Task: estimate the MACE-MPA-0 (machine-learned potential) result for InAl4PSb4 in R3m, no. 160 (at the lattice parameters of GaAl4PSb4) (remark: without LO-TO splitting).
Answer: top zone-centre optical mode 397 1/cm

Q: What does HSE06 give for Ti2NbAu in Fm-3m, no. 225 (remark: without LO-TO splitting)?
A: The top zone-centre optical mode is 238 1/cm.

Q: What does HSE06 give for Cs2PtCl2Br2 in Pmm2, no. 25 (remark: without LO-TO splitting)?
A: The top zone-centre optical mode is 309 1/cm.

Q: What does PBEsol give for Y2ScNa3O6 in C2/m (remark: without LO-TO splitting)?
A: The top zone-centre optical mode is 503 1/cm.

Task: estimate the r²SCAN+D3(BJ) result for AsCl2Br in P1, no. 1 (remark: without LO-TO splitting).
Answer: top zone-centre optical mode 361 1/cm

Task: estimate the r2SCAN result for TiPd7 in I4/mmm (+2.4% biaxial strain in the (100) plane) (remark: without LO-TO splitting).
Answer: top zone-centre optical mode 214 1/cm

Task: estimate the PBEsol result for CaZnSSe in Pmm2 (remark: without LO-TO splitting).
Answer: top zone-centre optical mode 282 1/cm

Q: What does PBEsol give for aluminum monotelluride (AlTe) in Fm-3m, no. 225 (uniaxial strain ε = +1.5% along [001]) (remark: without LO-TO splitting)?
A: The top zone-centre optical mode is 160 1/cm.

Q: What does PET-MAD-S 1.6 (machine-learned potential) give for Cd3GeN in Pm-3m (on the lattice of Mg3GeN) (remark: without LO-TO splitting)?
A: The top zone-centre optical mode is 602 1/cm.

Task: estimate the PBEsol result for Ba2Zr2AsP in Imma, no. 74 (remark: without LO-TO splitting).
Answer: top zone-centre optical mode 277 1/cm

Task: estimate the r2SCAN result for Ga2O3 in Pbcn (-0.5% biaxial strain in the (010) plane) (remark: without LO-TO splitting).
Answer: top zone-centre optical mode 746 1/cm
Experiment gives unstrained Ga2O3 (beta (monoclinic), C2/m) a highest zone-centre phonon of 766.2 cm⁻¹ (single crystal, Raman spectroscopy).

Task: estimate the MACE-MPA-0 (machine-learned potential) result for ScZrCuZn in P4mm, no. 99 (remark: without LO-TO splitting).
Answer: top zone-centre optical mode 176 1/cm